First-principles data

| Crystal | Symmetry | System | measured | Theory | Result |
|---|---|---|---|---|---|
| Ir<sub>2</sub>Co<sub>5</sub>Ni | C2/m, No. 12 | ε_[100] = +0.8%, uniaxial | - | PBEsol | computed band-gap energy 0.00 eV |
| SbO<sub>2</sub> | I4<sub>1</sub>/amd, No. 141 | - | SbO2 (Pna21): volume 12.83 Å³/atom (diffraction) | LAK | atomic volume 15.5 Å3/atom |